DFT results

Q: What does HSE06 give for NaBaMnAlS4 in No. 82?
A: The largest atomic moment is 4.32 μB, the magnetisation is 0.00 T and the lead of parallel spins over the best other order is -7 meV per magnetic atom.

Q: What does HSE06 give for LiCrSiO4 in Pnma (remark: the magnetic order is undecided)?
A: The largest atomic moment is 2.46 μB, the magnetisation is 0.00 T and the lead of parallel spins over the best other order is -1 meV per magnetic atom.

Task: estimate the r2SCAN result for La3Ir3O11 in No. 201 (remark: the magnetic order is undecided).
Answer: largest atomic moment 0.48 μB, magnetisation 0.00 T, size of the spin polarisation at Fermi level 0.00 % and lead of parallel spins over the best other order -17 meV per magnetic atom

Q: What does r2SCAN give for Ni3CoO6 in Ia-3?
A: The largest atomic moment is 0.92 μB, the magnetisation is 0.38 T, the size of the spin polarisation at Fermi level is 100 % and the lead of parallel spins over the best other order is 5 meV per magnetic atom.

Task: estimate the r2SCAN result for RbCrGeSe2S2 in No. 146 (remark: the magnetic order is undecided).
Answer: largest atomic moment 2.78 μB, magnetisation 0.17 T and lead of parallel spins over the best other order 0.0 meV per magnetic atom

Task: estimate the r2SCAN+U result for CuMgTi2O6 in No. 2.
Answer: largest atomic moment 0.67 μB, magnetisation 0.00 T and lead of parallel spins over the best other order -5 meV per magnetic atom

Task: estimate the r2SCAN result for Mn2Cu2Sn3 in No. 62 (remark: the magnetic order is undecided).
Answer: largest atomic moment 3.50 μB, magnetisation 0.31 T, size of the spin polarisation at Fermi level 14 % and lead of parallel spins over the best other order -37 meV per magnetic atom

Q: What does r2SCAN give for Ni3Ir in Pm-3m?
A: The largest atomic moment is 0.93 μB, the magnetisation is 0.83 T, the size of the spin polarisation at Fermi level is 60 % and the lead of parallel spins over the best other order is 36 meV per magnetic atom.

In experiments on Ca4IrO6 (R-3c), the ordered moment is 0.42 μB (for Ir, 4 K, neutron powder diffraction).
Task: estimate the r2SCAN result for Ca4IrO6 in No. 167 (remark: the magnetic order is undecided).
Answer: largest atomic moment 0.46 μB, magnetisation 0.08 T and lead of parallel spins over the best other order 4 meV per magnetic atom

Q: What does r2SCAN+rVV10 give for TiTe in No. 194?
A: The largest atomic moment is 1.27 μB, the magnetisation is 0.00 T, the size of the spin polarisation at Fermi level is 0.00 % and the lead of parallel spins over the best other order is -91 meV per magnetic atom.

Q: What does r2SCAN give for Ca15Hf2Ti13Tc2O48 in No. 1 (remark: the magnetic order is undecided)?
A: The largest atomic moment is 3.25 μB, the magnetisation is 0.03 T and the lead of parallel spins over the best other order is -3 meV per magnetic atom.

Q: What does r2SCAN give for Ba2LaReO6 in I4/m?
A: The largest atomic moment is 0.85 μB, the magnetisation is 0.00 T, the size of the spin polarisation at Fermi level is 0.00 % and the lead of parallel spins over the best other order is -18 meV per magnetic atom.

Q: What does r2SCAN give for NiZr4Te8 in No. 164?
A: The largest atomic moment is 0.70 μB, the magnetisation is 0.00 T, the size of the spin polarisation at Fermi level is 0.00 % and the lead of parallel spins over the best other order is -14 meV per magnetic atom.

Q: What does r2SCAN+U give for Ca3BeV12O32 in P1 (remark: the magnetic order is undecided)?
A: The largest atomic moment is 0.78 μB, the magnetisation is 0.07 T and the lead of parallel spins over the best other order is 0.0 meV per magnetic atom.

Task: estimate the PBEsol result for Sc3Al in No. 194 (remark: the magnetic order is undecided).
Answer: largest atomic moment 0.06 μB, magnetisation 0.04 T, size of the spin polarisation at Fermi level 6 % and lead of parallel spins over the best other order 0.0 meV per magnetic atom

Task: estimate the r2SCAN result for La4CuAl3O12 in R-3.
Answer: largest atomic moment 1.04 μB, magnetisation 0.00 T and lead of parallel spins over the best other order -10 meV per magnetic atom

Q: What does r2SCAN give for TaMnGa4Al2 in No. 123?
A: The largest atomic moment is 3.10 μB, the magnetisation is 0.00 T, the size of the spin polarisation at Fermi level is 0.00 % and the lead of parallel spins over the best other order is -34 meV per magnetic atom.

Task: estimate the r2SCAN result for Ir2ReO6 in No. 136.
Answer: largest atomic moment 0.58 μB, magnetisation 0.00 T, size of the spin polarisation at Fermi level 0.00 % and lead of parallel spins over the best other order -23 meV per magnetic atom

Q: What does r2SCAN give for Ce2SbO2 in No. 164 (remark: the magnetic order is undecided)?
A: The largest atomic moment is 0.67 μB, the magnetisation is 0.16 T, the size of the spin polarisation at Fermi level is 84 % and the lead of parallel spins over the best other order is 1 meV per magnetic atom.

Task: estimate the r2SCAN result for Ba2V2O5 in No. 123.
Answer: largest atomic moment 1.27 μB, magnetisation 0.00 T, size of the spin polarisation at Fermi level 0.00 % and lead of parallel spins over the best other order -39 meV per magnetic atom

Task: estimate the r2SCAN result for ZrVZn4 in No. 123.
Answer: largest atomic moment 1.99 μB, magnetisation 0.00 T, size of the spin polarisation at Fermi level 0.00 % and lead of parallel spins over the best other order -183 meV per magnetic atom

Task: estimate the r2SCAN+U result for NaNd2FeO6 in P21 (remark: 4f moments left out).
Answer: largest atomic moment 2.72 μB, magnetisation 0.00 T and lead of parallel spins over the best other order -3 meV per magnetic atom

Task: estimate the r2SCAN result for BaAg3ZnTa3O12 in No. 148.
Answer: largest atomic moment 0.32 μB, magnetisation 0.10 T, size of the spin polarisation at Fermi level 100 % and lead of parallel spins over the best other order 5 meV per magnetic atom

Q: What does r2SCAN give for Fe3InN in No. 221?
A: The largest atomic moment is 2.30 μB, the magnetisation is 0.00 T, the size of the spin polarisation at Fermi level is 0.00 % and the lead of parallel spins over the best other order is -16 meV per magnetic atom.

Task: estimate the r2SCAN result for Hf2Ru5Ga2 in No. 63 (remark: the magnetic order is undecided).
Answer: largest atomic moment 0.36 μB, magnetisation 0.05 T, size of the spin polarisation at Fermi level 46 % and lead of parallel spins over the best other order 0.0 meV per magnetic atom

Q: What does r2SCAN+U give for ordered Mg0.5Zn0.5Mo2O4 in No. 216?
A: The largest atomic moment is 1.74 μB, the magnetisation is 0.00 T and the lead of parallel spins over the best other order is -221 meV per magnetic atom.

In experiments on MnCoGe (hexagonal Ni2In-type, P63/mmc), the ordered moment is 2.4 μB (for Mn, NMR). In experiments on MnCoGe (orthorhombic TiNiSi-type, Pnma), the saturation moment per atom is 1.287 μB (literature measurement).
Q: What does r2SCAN give for MnCoGe in No. 46?
A: The largest atomic moment is 3.49 μB, the magnetisation is 1.31 T, the size of the spin polarisation at Fermi level is 4 % and the lead of parallel spins over the best other order is 111 meV per magnetic atom.

Q: What does r2SCAN+U give for TiVO4 in No. 20?
A: The largest atomic moment is 0.81 μB, the magnetisation is 0.17 T and the lead of parallel spins over the best other order is 1 meV per magnetic atom.

Q: What does r2SCAN give for Ti17Si7 in No. 97 (remark: the magnetic order is undecided)?
A: The largest atomic moment is 0.40 μB, the magnetisation is 0.05 T, the size of the spin polarisation at Fermi level is 7 % and the lead of parallel spins over the best other order is -3 meV per magnetic atom.

Task: estimate the r2SCAN+rVV10 result for Mn3In2Cl8 in No. 186.
Answer: largest atomic moment 4.42 μB, magnetisation 0.00 T and lead of parallel spins over the best other order -4 meV per magnetic atom

Q: What does r2SCAN+U give for HoMn2O4 in P2/m (remark: 4f moments left out)?
A: The largest atomic moment is 3.96 μB, the magnetisation is 0.00 T and the lead of parallel spins over the best other order is -44 meV per magnetic atom.

Q: What does r2SCAN give for NiIr3Pt3Ag3 in No. 166?
A: The largest atomic moment is 1.09 μB, the magnetisation is 0.00 T, the size of the spin polarisation at Fermi level is 0.00 % and the lead of parallel spins over the best other order is -32 meV per magnetic atom.